Calculated properties

We ran LAK on a neutral Ag vacancy defect in SnCu4Ag (No. 216) (24-atom cell, chemical potentials of the pure elements) (remark: doubtful: it includes the strain energy of another functional's geometry) and found that its formation energy is 0.35 eV.
We ran HSE06 on Co2PtNi2Al5 (P4mm) and found that its density of states within about 0.4 eV of the Fermi level is 0.278 states/eV per atom.
We ran HISS on Ni incorporated on the Pd sublattice in Al3Pd2Ba (No. 191) (1 of 12 replaced) and found that its density of states within about 0.4 eV of the Fermi level is 0.520 states/eV per atom.
When a neutral In self-interstitial in InRuZr6 (No. 148) (32-atom cell, chemical potentials of the pure elements) is calculated with PBEsol, the formation energy is 1.27 eV.
We ran r²SCAN on CoZrSi2 (No. 71) and found that its density of states within about 0.4 eV of the Fermi level is 0.347 states/eV per atom.
We ran PBEsol on the Ir2HfMg (110) surface (No. 123) (9.1 Å thick layer) and found that its work function is 4.55 eV.
When AlNiRuTi (No. 216) is calculated with HSE06, the density of states within about 0.4 eV of the Fermi level is 0.553 states/eV per atom.
When Zr incorporated on the Ti sublattice in TiFe2O5 (No. 15) (1 of 4 replaced) is calculated with TM, the calculated widest gap near the Fermi level is 0.995 eV and the calculated gap between filled and empty levels is 0.995 eV. Experiment gives undoped TiFe2O5 (pseudobrookite, Cmcm) a band gap of 2.3 eV.
We ran r²SCAN on Pt incorporated on the Ni sublattice (next to 4 Co and 4 Ni) in Ni5Co5Y2 (No. 47) (1 of 10 replaced) and found that its lattice constant a is 4.016 Å, its lattice constant b is 4.726 Å, its lattice constant c is 8.771 Å, its mean distance from the doped site to its 8 nearest neighbours is 2.587 Å and its change in volume per atom is 1.918 %.
When SnGaAu4Sb2 (No. 139) is calculated with HSE06 (remark: doubtful), the density of states within about 0.2 eV of the Fermi level is 0.426 states/eV per atom.
When the (110) surface of Sr2Sn2Bi (Cmmm) (4.4 Å film) is calculated with vdW-DF, the work function is 2.87 eV.
When HgCd2Ag3P3S12 (No. 5) is calculated with PET-MAD-S 1.6 (machine-learned potential), the volume is 24.6 Å³/atom.
We ran N12 on a free-standing 2D crystal of ordered Hf0.6Ti0.4S2 and found that its ionization potential is 6.11 eV.
When AlTi2C MAX phase is calculated with optB86b-vdW, the density of states within about 0.4 eV of the Fermi level is 0.408 states/eV per atom.
When a neutral Sr self-interstitial in CdSrCs2Cl6 (No. 225) (30-atom cell, chemical potentials of the pure elements) is calculated with MACE-MPA-0 (machine-learned potential), the formation energy is 0.09 eV.
When Au substituting for Ni (next to 9 Ni and 3 Pt) in Pt3Ni5 (C2/m) (1 in 15) is calculated with HSE06 (remark: doubtful: the cells may be in different spin or electronic states, so their differences needn't come from the stated change), the substitution energy is -0.08 eV.
We ran MACE-MPA-0 (machine-learned potential) on AlCoTi2 (No. 160) (remark: doubtful: it relaxed to a cell whose proportions differ from the given one's by over 8%) and found that its volume is 15.1 Å³/atom.
We ran LDA on Cd incorporated on the Bi sublattice in BiTl2ScS4 (No. 10) (1 of 4 replaced) (remark: doubtful: it includes the strain energy of another functional's geometry) and found that its substitution energy is 0.17 eV.
We ran rVV10 on a neutral W vacancy defect (next to 3 S and 3 Te) in ordered W0.5Mo0.5S1.25Te0.75 (No. 156) (48-atom cell, chemical potentials of the pure elements) and found that its formation energy is 2.50 eV.
When Ru6Ge2Si (No. 189) is calculated with r²SCAN, the density of states within about 0.4 eV of the Fermi level is 1.153 states/eV per atom.
When TiHf2Te6 (No. 12) is calculated with PET-MAD-S 1.6 (machine-learned potential) (remark: doubtful: it includes the strain energy of another functional's geometry), the formation energy is -0.93 eV/atom.
We ran r²SCAN on the ε-Ti2N (110) surface (13.9 Å thick layer) and found that its density of states within about 0.2 eV of the Fermi level is 0.663 states/eV per atom.
We ran HSE06 on the PdTeSe (010) surface (No. 11) (5.9 Å thick layer) and found that its calculated band gap is 0.00 eV.
When SnPd6Sb2 (No. 189) is calculated with PET-OMat-S (machine-learned potential) (remark: without LO-TO splitting), the highest zone-center phonon is 193 cm-1.
We ran TASK on the NbNaK2Se4 (100) surface (No. 121) (8.0 Å thick layer) (remark: doubtful: the cells may differ in a second way, such as a distortion that only some of them made, so their differences needn't come from the stated change) and found that its electron affinity is 3.35 eV.
We ran PBEsol on CuNiCo2 (No. 156) and found that its density of states within about 0.2 eV of the Fermi level is 0.777 states/eV per atom, its mean Fermi velocity is 3.558 10⁵ m/s, its spin polarisation near the Fermi level is -55.15 %, its shear modulus (Hill average) is 95.92 GPa, its Young's modulus (Hill average) is 250.7 GPa and its elastic constant C11 is 369.0 GPa.
When the delafossite GaCuO2 (10-10) surface (No. 166) (6.9 Å thick layer) is calculated with HSE06, the calculated band gap is 0.00 eV. In experiments on bulk GaCuO2 (R-3m), the band gap is 2.55 eV (powder, optical absorption).
We ran MS-PBEl on Sc incorporated on the Al sublattice (site 1 of 2) in D022 Al3V (1 of 27 replaced) (remark: doubtful: it includes the strain energy of another functional's geometry) and found that its substitution energy is 0.52 eV.
We ran r²SCAN on Te incorporated on the In sublattice in BiIn (No. 129) (1 of 16 replaced) (remark: doubtful) and found that its substitution energy is 0.64 eV.
When As incorporated on the N sublattice (next to 2 Mg and 4 Zr) in Zr3MgN4 (No. 139) (1 of 20 replaced) is calculated with HISS, the density of states within about 0.4 eV of the Fermi level is 0.173 states/eV per atom.
We ran r²SCAN+D3(BJ)-ATM on Mo incorporated on the Al sublattice in rock salt AlN (1 of 27 replaced) and found that its substitution energy is 4.40 eV.
We ran SG4 on the Au6HfMg5 (100) surface (No. 12) (13.9 Å thick layer) (remark: doubtful: it includes the strain energy of another functional's geometry) and found that its surface energy is 0.97 J/m2.